{"formula": "Sb2SeTe2", "sg": "R3m", "case": "two-dimensional (2D) nanosheet, 2 layers", "xc": "r2SCAN+D4", "remark": "doubtful", "electron affinity (EA) [eV]": 4.4}
{"formula": "CdMgZn2S2Se2", "sg": "P2", "xc": "DFT (PBEsol)", "avg. distance from Zn to its 4 NNs [Å]": 2.398, "avg. distance from Mg to its 4 NNs [Å]": 2.498}
{"formula": "Zn2SiO4", "sg": "I-42d", "case": "neutral Si vacancy, 28-atom cell, from the pure elements", "xc": "DFT (LDA)", "remark": "doubtful: it includes the strain energy of another functional's geometry", "formation enthalpy [eV]": 15.2}
{"formula": "Ni3IrGe2Si2", "sg": "I4mm", "xc": "SevenNet-0 (machine-learned potential)", "volume per atom [Å3/atom]": 13}
{"formula": "Cd3ZnSeTe3", "sg": "R3m", "case": "neutral antisite Cd on the Zn sublattice, 32-atom cell, from the pure elements", "xc": "MACE-MPA-0 (machine-learned potential)", "formation enthalpy [eV]": 0.0}
{"formula": "Sc3Pb(100) slab", "sg": "I4/mmm", "case": "4.3 Å film", "xc": "DFT (PBEsol)", "⟨dNN⟩ [Å]": 3.014, "slab thickness between the outermost nuclei [Å]": 2.513, "min. internuclear distance [Å]": 2.972}
{"formula": "silicon(111) slab", "case": "9.5 Å film, hydrogen-capped", "xc": "TPSS", "ionization potential [eV]": 4.9}
{"formula": "rutile GeO2", "sg": "P42/mnm", "case": "(001) surface, 4.4 Å film", "xc": "MS2", "ionization potential [eV]": 7.3}
{"formula": "InGaAlN3", "sg": "P21", "xc": "DFT (PBEsol)", "mean high-frequency relative permittivity": 6.018, "polarization-averaged long-wavelength refractive index": 2.453}
{"formula": "Ru", "case": "(0001) film, about 13 Å thick, with Pt for the outermost Ru", "xc": "LDA (VWN)", "near-Fermi-level density of states (DOS, window half-width ≈ 0.2 eV) [states/eV per atom]": 0.946}
{"formula": "Zr3Ta2C5", "sg": "C2/m", "case": "neutral Zr monovacancy (site 2 of 2), 30-atom cell", "xc": "DFT (PBE)", "near-Fermi-level density of states (DOS, window half-width ≈ 0.4 eV) [states/eV per atom]": 0.208}
{"formula": "SnSi3CGe3", "sg": "Cm", "case": "(010) surface, 3.8 Å film", "xc": "DFT (PBEsol)", "ionization potential [eV]": 4.9}
{"formula": "Cd4TeSe3", "sg": "P6_3mc", "xc": "DFT (PBEsol)", "mass density [g/cm^3]": 5.688, "⟨dNN⟩ [Å]": 2.662, "cell length a [Å]": 8.758, "c-axis lattice parameter [Å]": 7.157, "avg. distance from Te to its 4 NNs [Å]": 2.795, "avg. distance from Se to its 4 NNs [Å]": 2.646}
{"formula": "MgFe2O3", "case": "(001) slab, about 13 Å thick", "xc": "DFT (PBEsol)", "magnetization M [μB/atom]": 1.3}
{"formula": "zirconium diphosphide(010) slab", "sg": "Pnma", "case": "3.5 Å film", "xc": "DFT (PBE)", "WF [eV]": 4.2}
{"formula": "TlIn2SbS4", "sg": "I-42m", "xc": "PET-MAD-S 1.6 (machine-learned potential)", "heat of formation [eV atom⁻¹]": -0.3}
{"formula": "CuBiSCl2", "sg": "Cmcm", "case": "Zr-for-Bi substitution, 16.7% Zr", "xc": "DFT (LDA)", "remark": "doubtful: the moment doesn't fit the electron count, so bands are partly filled on this k-mesh", "net spin magnetization integrated over the cell [Bohr magnetons]": 0.671, "largest local spin magnetic moment μ_spin [Bohr magnetons]": 0.583}
{"formula": "Sc2Ge2Te5", "sg": "P-3m1", "case": "Sb-for-Te substitution (next to 6 Ge), 1 in 20", "xc": "r2SCAN+rVV10", "cell length a [Å]": 4.149, "c-axis lattice parameter [Å]": 17.12, "mean dopant-site bond length (CN = 6) [Å]": 2.860, "ΔV/V (per-atom volumes) [%]": -0.838}
{"formula": "NbWS2Se2", "case": "two-dimensional (2D) nanosheet, under +1.6% of biaxial strain in its plane", "xc": "GFN1-xTB (tight binding)", "near-Fermi-level density of states (DOS, window half-width ≈ 0.4 eV) [states/eV per atom]": 0.635}
{"formula": "TiMo3N4", "sg": "P-3m1", "case": "under +2% of biaxial strain in the (0001) plane", "xc": "DFT (LDA)", "cell length a [Å]": 2.867, "c-axis lattice parameter [Å]": 10.98}
{"formula": "GaAl3N4", "sg": "P3m1", "xc": "DFT (PBEsol)", "cell length a [Å]": 3.131, "c-axis lattice parameter [Å]": 10.09, "mass density [g/cm^3]": 4.007, "⟨dNN⟩ [Å]": 1.903, "min. internuclear distance [Å]": 1.898}
{"formula": "Ge2Bi2Te5", "sg": "Cm", "xc": "DFT (PBEsol)", "heat of formation [eV atom⁻¹]": -0.1, "observed": "Ge2Bi2Te5 (P-3m1): formation enthalpy -210 kJ/mol (powder, 298 K, EMF of concentration cells)"}
{"formula": "WMo2(010) slab", "sg": "C2/m", "case": "4.4 Å film", "xc": "EAM (force field)", "surface energy γ [J/m²]": 2.3}
{"formula": "SrPd2As2", "sg": "P4/mmm", "case": "In-for-Pd substitution, 12.5% In", "xc": "DFT (PBE)", "near-Fermi-level density of states (DOS, window half-width ≈ 0.4 eV) [states/eV per atom]": 0.350}